## Ca15GeSi16N32 [P1, No. 1]
r2SCAN+rVV10 results
shear modulus G: 82 GPa
Young's modulus: 205 GPa

## Ti2TaC3 [P4/nmm]
r²SCAN results
shear modulus G: 216 GPa
Young's modulus: 518 GPa

## MgGaS2Cl [P-3m1, No. 164]
r2SCAN+rVV10 results
shear modulus G: 20 GPa
Young's modulus: 51 GPa

## Sb2Si2O7 [P-1, No. 2]
r²SCAN results
shear modulus G: 36 GPa
Young's modulus: 79 GPa

## SrNb3Br9 [P-1, No. 2]
r²SCAN results
shear modulus G: 5 GPa
Young's modulus: 13 GPa

## Mg11Ga18S36 [P1]
r²SCAN results
shear modulus G: 20 GPa
Young's modulus: 50 GPa

## Sr2CuNi2V3O12 [C2/c]
r2SCAN+U results
shear modulus G: 50 GPa
Young's modulus: 130 GPa

## YZrRe2Os2 [Cmc21]
r²SCAN results
shear modulus G: 74 GPa
Young's modulus: 201 GPa

## Ba4Zn4Ge19 [R3, No. 146]
r²SCAN results
shear modulus G: 40 GPa
Young's modulus: 99 GPa
measured: Ba4Zn4Ge19 (Pm-3n): Young's modulus 100 GPa (298 K, resonant ultrasound spectroscopy)

## YPd6Sn [Fm-3m, No. 225]
GGA-PBEsol results
shear modulus G: 64 GPa
Young's modulus: 169 GPa

## Tb2Br3 [C2/m, No. 12]
r2SCAN+rVV10 results
shear modulus G: 18 GPa
Young's modulus: 44 GPa

## CuPt-ordered InGaAs2 [R3m]
r²SCAN results
shear modulus G: 36 GPa
Young's modulus: 90 GPa

## Ba3GeO [Pnma]
r²SCAN results
shear modulus G: 22 GPa
Young's modulus: 56 GPa

## ZrTiMo2O10 [P-1, No. 2]
r2SCAN+rVV10 results
shear modulus G: 45 GPa
Young's modulus: 112 GPa

## BaSrHfNbO6 [F-43m, No. 216]
r²SCAN results
shear modulus G: 96 GPa
Young's modulus: 245 GPa

## Ti2AsSe2 [R-3m, No. 166]
r²SCAN results
shear modulus G: 24 GPa
Young's modulus: 59 GPa

## SnMo2O8 [P-31c]
r2SCAN+rVV10 results
shear modulus G: 18 GPa
Young's modulus: 47 GPa

## HfZr3Fe6Al2 [P3m1, No. 156]
r²SCAN results
shear modulus G: 84 GPa
Young's modulus: 208 GPa

## KNaMg2H6 [R32, No. 155]
r²SCAN results
shear modulus G: 30 GPa
Young's modulus: 71 GPa

## VNi12CuZn2 [P4/mmm, No. 123]
r²SCAN results
shear modulus G: 95 GPa
Young's modulus: 247 GPa

## Ba4TiBi4 [P-43n, No. 218]
r2SCAN+rVV10 results
shear modulus G: 15 GPa
Young's modulus: 39 GPa

## RhPd3Si2 [Pmc21, No. 26]
r²SCAN results
shear modulus G: 55 GPa
Young's modulus: 149 GPa

## Ti6TaPd9 [Fmmm, No. 69]
r²SCAN results
shear modulus G: 42 GPa
Young's modulus: 116 GPa

## Zr3N4 [Cmcm, No. 63]
r²SCAN results
shear modulus G: 123 GPa
Young's modulus: 313 GPa
measured: Zr3N4 (Pnma): Young's modulus 171.5 GPa (film, mean of five paired hardness and modulus readings)